NiSi2 (space group Fm-3m), (111) surface, 6.2 Å film
functional: vdW-DF-cx
density of states within about 0.2 eV of the Fermi energy: 0.475 states/eV per atom

MgZnO2 (space group R-3m), (10-10) surface, 3.5 Å film
functional: DFT (PBE)
ionisation energy: 5.54 eV

ZnSnCTe(11-20) slab (space group R3m, rhombohedral), slab thickness = 5.6 Å
functional: DFT (PBEsol)
density of states within about 0.2 eV of the Fermi energy: 0.239 states/eV per atom

ordered In0.5Al0.5Sb (space group P3m1, trigonal), phosphorus incorporated on the antimony sublattice (P(Sb)) (site 3 of 6), 1 of 18 replaced
functional: r2SCAN meta-GGA
calculated widest band gap in the vicinity of the Fermi level: 0.779 eV
calculated HOMO-LUMO energy gap ΔE_HL: 0.779 eV

Sc2Ge2S5 (space group P-3m1, trigonal), 2D slab, 2 layers thick
functional: rev-vdW-DF2
calculated smallest valence-to-conduction band gap at the same k-point: 0.993 eV

zinc-blende ZnSe (space group F-43m), (110) surface, 6.0 Å film
functional: PBE0@PBE
ionisation energy: 6.74 eV
measured: ionisation energy 6.82 eV ((110) face)

TiSnSe(11-20) slab (space group P3m1, trigonal), slab thickness = 8.4 Å
functional: DFT (PBEsol)
work function: 4.46 eV

Sr3Ti2SnO9 (space group P4/mmm, tetragonal), phosphorus incorporated on the oxygen sublattice (P(O)) (site 1 of 4), 1 of 18 replaced
functional: DFT (PBE)
length of lattice vector a: 3.872 angstrom
c: 14.76 angstrom
mean dopant–neighbour distance over the 2 closest atoms: 2.680 angstrom
atomic volume change ΔΩ/Ω_0: 15.43 %

Sr2HfTiO6 (space group Fm-3m)
functional: DFT (PBE)
remark: doubtful: the cell and its end members may not have kept one structure
formation energy referenced to the Pm-3m phases of SrTiO3 and SrHfO3: 4.527 meV per atom

In2AlAs3(100) slab (space group I-4m2, tetragonal), slab thickness = 8.4 Å
functional: optB88-vdW
ionisation energy: 5.08 eV

GeSi3 (space group Cm), neutral Si vacancy (site 1 of 9), 36-atom cell
functional: AM05
remark: doubtful
total magnetization of the cell: 0.446 μB
maximum local spin moment: 0.214 μB

ordered InP0.5Sb0.5 (space group R3m, rhombohedral)
functional: DFT (PBE)
atomic volume: 31.3 Å^3/atom

Fe2PtNi9 (space group P-3m1, trigonal)
functional: PET-OMat-S (machine-learned potential)
remark: without LO-TO splitting
top zone-centre optical mode: 283 1/cm

Fe2NiNO(110) slab (space group I4mm, tetragonal), slab thickness = 7.9 Å
functional: DFT (PBE)
work function: 4.40 eV

PtPd2 (space group I4/mmm), (001) surface, 5.9 Å film
functional: DFT (PBEsol)
density of states within about 0.2 eV of the Fermi energy: 2.261 states/eV per atom

MoGeSi (space group P2_1/m, monoclinic)
functional: PET-OMat-S (machine-learned potential)
bulk modulus B_0: 164 GPa

rock-salt calcium telluride (space group Fm-3m, cubic), neutral interstitial copper (Cu(i)), 32 atoms per supercell
functional: HSEsol
remark: doubtful
total magnetization of the cell: 1 μB

Zn4SSeTe2 (space group Pmm2)
functional: DFT (PBE)
v_t (polycrystal): 2.221 km/s
θ_D^el: 250.5 K

Mo2SSe2Te (space group P3m1, trigonal), neutral vacant sulfur site (Va(S)), pure-element reservoirs, 24-atom supercell
functional: PET-MAD-S 1.6+D3(BJ) (machine-learned potential)
energy of formation: 3.72 eV

TiO2 (titania) (space group I4/m, tetragonal), niobium incorporated on the titanium sublattice (Nb(Ti)), 1 of 12 replaced
functional: revPBE
remark: doubtful: it includes the strain energy of another functional's geometry
substitution energy: 1.17 eV

Ti4CN3 (space group Pmmm, orthorhombic)
functional: GFN1-xTB (tight binding)
Voigt–Reuss–Hill shear modulus: 114.4 GPa
polycrystalline Young's modulus (Hill): 296.9 GPa

Ca2N (dicalcium nitride) (space group R-3m, rhombohedral), (11-20) face, slab thickness = 5.3 Å
functional: WC
work function: 2.41 eV
measured: Ca2N (R-3m): work function 2.6 eV (photoemission)

K2TiF6 (potassium fluorotitanate) (space group P-3m1, trigonal), (10-10) face, slab thickness = 19.8 Å
functional: r2SCANh
conduction band minimum below the vacuum level: 2.05 eV

MgCd2Te3(11-20) slab (space group P3m1, trigonal), slab thickness = 7.0 Å
functional: DFT-LDA
remark: doubtful: it includes the strain energy of another functional's geometry
surface energy per unit area: 0.41 J/m^2